{"formula": "Rb2Si2Se5", "sg": "C2/c, No. 15", "xc": "evGW0@r²SCAN", "calculated bandgap [eV]": 4.38}
{"formula": "Sn3VS2Se6", "sg": "P3m1, No. 156", "xc": "LDA", "remark": "doubtful: it includes the strain energy of another functional's geometry", "ΔH_f [eV atom⁻¹]": -0.45}
{"formula": "CsScS2", "sg": "P63/mmc", "case": "at 0.5 GPa", "xc": "HSE", "volume [Å³/atom]": 25.5}
{"formula": "V2Pd3Pt3", "sg": "Fmmm", "xc": "GGA-PBEsol", "aggregate compressional wave velocity V_P [km s⁻¹]": 5.172, "transverse sound velocity v_t of the polycrystalline aggregate [km s⁻¹]": 2.748, "θ_D from elastic constants [K]": 376.7}
{"formula": "C22H18O2", "sg": "P-1, No. 2", "case": "under an applied pressure of 1 GPa", "xc": "DD-PBE0", "calculated bandgap [eV]": 4.23}
{"formula": "C2N2Se3", "sg": "Pnma", "case": "at 1 GPa", "xc": "rVV10", "volume [Å³/atom]": 19.9, "experimental value": "C2N2Se3 (Pnma) at ambient pressure: volume 21.32 Å³/atom (125 K, diffraction)"}
{"formula": "SeO2", "sg": "P42/mbc", "case": "at 1.5 GPa", "xc": "r²SCAN+D3(BJ)", "median optical transition energy [eV]": 7.254}
{"formula": "MgAgGaTe3", "sg": "Cm, No. 8", "xc": "GW (G0W0 from r²SCAN)", "calculated lowest direct bandgap [eV]": 1.274}